Computed values

With EAM (force field), we obtain for W7Ta (P-4m2) (remark: without LO-TO splitting) a highest optical phonon frequency at Γ of 274 cm-1.
Calculations on φ-AgIn2 (I4/mcm) with r²SCAN (remark: without LO-TO splitting) yield a highest optical phonon frequency at Γ of 162 cm-1.
With SevenNet-l3i5 (machine-learned potential), we obtain for ordered Sc<sub>0.5</sub>Al<sub>0.5</sub>N (P3m1) ((0001) in-plane biaxial strain of +2.4%, no out-of-plane cell relaxation) (remark: without LO-TO splitting) a highest optical phonon frequency at Γ of 656 cm-1.
Calculations on ordered ZnS<sub>0.5</sub>Se<sub>0.5</sub> (P-4m2) with PBEsol (remark: without LO-TO splitting) yield a highest optical phonon frequency at Γ of 287 cm-1.
Calculations on Nb<sub>3</sub>W<sub>5</sub> (R32) with r²SCAN (remark: without LO-TO splitting) yield a highest optical phonon frequency at Γ of 271 cm-1.
With PBEsol, we obtain for rhombohedral lanthanum oxide fluoride (remark: without LO-TO splitting) a highest optical phonon frequency at Γ of 454 cm-1.
With PBEsol, we obtain for tetragonal hafnium(II) hydride (remark: without LO-TO splitting) a highest optical phonon frequency at Γ of 1388 cm-1.
With PET-OMAD-S (machine-learned potential), we obtain for Zr2NbCN2 (P3m1) (remark: without LO-TO splitting) a highest optical phonon frequency at Γ of 619 cm-1.
With PBEsol, we obtain for rock-salt MgS (Fm-3m) (+1% biaxial strain in the (001) plane) (remark: without LO-TO splitting) a highest optical phonon frequency at Γ of 259 cm-1. As measured, unstrained MgS (Fm-3m) has a highest zone-centre phonon of 240 cm⁻¹ (infrared spectroscopy).
Calculations on 2H-metallic silver (+2% uniaxial deformation along [1-100]) with revPBE (remark: without LO-TO splitting) yield a highest optical phonon frequency at Γ of 169 cm-1.
Calculations on berndtite (stannic sulfide) (P-3m1) (under 4.5 GPa pressure) with LDA (remark: without LO-TO splitting) yield a highest optical phonon frequency at Γ of 337 cm-1. When SnS2 (P-3m1) at ambient pressure is measured, the highest zone-centre phonon is 339 cm⁻¹ (single crystal, room-temperature far-infrared reflectivity).
With PBEsol, we obtain for beta-cristobalite silicon(IV) oxide (I-42d) (remark: without LO-TO splitting) a highest optical phonon frequency at Γ of 1110 cm-1. Measurements on SiO2 (P42/mnm) find a highest zone-centre phonon of 966.2 cm⁻¹ (Raman).